Simulation summary

compound; space group; system; method; remark; result; expt.
SnO; Pmn21; -; PBEsol+D3(BJ); -; calculated min. direct gap 1.964 eV; SnO (P4/nmm): smallest direct gap 2.27 eV
ReHf2S5Te; Cm, no. 8; -; rev-vdW-DF2; -; formation energy -1.1 eV/atom; -
chloranil (C6Cl4O2); -; at 4.5 GPa; r2SCAN+D3(BJ); without LO-TO splitting; ω_max(Γ) 1718 cm-1; C6Cl4O2 (P21/c) at ambient pressure: highest zone-centre phonon 1690 cm⁻¹ (powder, FTIR absorption)
Bi4Sc2Ba3; C2/m, no. 12; (100) biaxial strain, ε = -0.75%; r2SCAN meta-GGA; -; atomic volume 39 Å3/atom; -
CaLa3Pd2Si2; P1; -; DFT (PBEsol); -; formation energy -0.7 eV/atom; -
VFe4AlSi2; R3m; -2.4% uniaxial strain along [0001], other dimensions held; r2SCAN meta-GGA; -; calculated Eg 0.0 eV; -
CuAgCdSiSe2Te2; Aem2; -; HSE06 hybrid DFT; -; calculated Eg 1.1 eV; -
YGaCO; R-3m; on the lattice of YAlCO; SevenNet-0 (machine-learned potential); -; B0 174 GPa; -
InY3S6; Cmc2_1, no. 36; -; r2SCAN meta-GGA; -; formation energy -2.0 eV/atom; -
NiSb2O6; Cmmm, no. 65; -; r2SCAN meta-GGA; -; atomic volume 11 Å3/atom; -
CuAg2PS4; Ama2, no. 40; -; DFT (PBEsol); doubtful; directionally averaged hole effective mass (harmonic mean) 0.628 mₑ; -
InAg; R-3m, no. 166; -; r2SCAN meta-GGA; -; atomic volume 21 Å3/atom; -
Pt3Zr2Ca; P4/mmm, no. 123; -; RPA@r2SCAN; -; formation energy -1.0 eV/atom; -
VMo2Se6; C2/m, no. 12; -; TASK; -; calculated Eg 0.0 eV; -
Sn2TaS4Se2; C2/m, no. 12; -; vdW-DF3-opt2; doubtful: it includes the strain energy of another functional's geometry; formation energy -0.6 eV/atom; -
ζ′-SnAu5; -; (11-20) biaxial strain, ε = -3%; DFT (PBEsol); -; calculated Eg 0.0 eV; unstrained SnAu5 (R32): band gap 0 eV (a metal, no gap)
C7H6As2; P21; on the lattice of C7H6P2; rVV10; -; electron band mass 1.71 mₑ; -
Ru2Y2O7 pyrochlore; -; (001) biaxial strain, ε = -3%; r2SCAN meta-GGA; -; magnetization M 0.4 μB per atom; -
trigonal Se; -; -; HSE06+D3; -; "c 4.898 angstrom; mass per unit volume 4.421 g cm⁻³; mean nearest-neighbor separation 2.348 angstrom; shortest bond length from Se to its first coordination sphere 2.348 angstrom; distance from Se to its farthest first-shell neighbor 2.348 angstrom"; a = 4.364, c = 4.959 Å (hexagonal, 299 K, X-ray diffraction), density 4.8 g/cm³ (hexagonal, 300 K)
Zn3Cu2PdSc2Hf; Amm2, no. 38; (001) biaxial strain, ε = +0.75%; r2SCAN meta-GGA; -; atomic volume 16 Å3/atom; -
Ti4Zr2GeAs2; Amm2, no. 38; (001) biaxial strain, ε = +2%; PET-MAD-S 1.6 (machine-learned potential); -; atomic volume 18 Å3/atom; -
PtHfS3Te; P3m1, no. 156; -; LAK; -; electron band mass 0.67 mₑ; -
IrCu4Ag; P3m1; +3% uniaxial strain along [11-20], other dimensions held; r2SCAN meta-GGA; doubtful: the average over energy may be far from the value at the Fermi level itself, and can even change the other way; average DOS within approximately ±0.2 eV of the Fermi level 0.531 states/eV per atom; -
CdNi2Co; P4/mmm, no. 123; -; DFT (PBEsol); -; magnetization M 0.7 μB per atom; -
C26H18Se2; P-1, no. 2; at 2 GPa; DD-PBE0; -; calculated min. direct gap 3.247 eV; -
Au2U; Cmmm, no. 65; (001) biaxial strain, ε = +2%; DFT-LDA; -; "average DOS within approximately ±0.4 eV of the Fermi level 1.657 states/eV per atom; E(ε) − E(0) 14.88 meV atom⁻¹; mean in-plane stress σ∥ (positive = tensile) 6.093 GPa"; -
Co2Fe3; I4/mmm, no. 139; -; r2SCAN+rVV10; -; "average DOS within approximately ±0.2 eV of the Fermi level 0.544 states/eV per atom; spin polarization ratio near the Fermi energy -54.06 %; maximum spin magnetic moment on a single atom 2.770 Bohr magnetons"; -
La4SbP2Se; P2/m, no. 10; -; WC; -; calculated Eg 0.0 eV; -
Cd3SnS3Te; Amm2; -; revTPSS; -; calculated Eg 0.0 eV; -
C2N2O6S2; C2/c, no. 15; at 4.5 GPa; r2SCAN+D3(BJ); without LO-TO splitting; ω_max(Γ) 1737 cm-1; -
ScCsH2P2O8; P2_1/c, no. 14; ε_[100] = +3%, uniaxial; r2SCAN+D3(BJ); without LO-TO splitting; ω_max(Γ) 3620 cm-1; -
AlGa2N3; P3m1, no. 156; (0001) biaxial strain, ε = +2%; HSE06 hybrid DFT; -; atomic volume 11 Å3/atom; -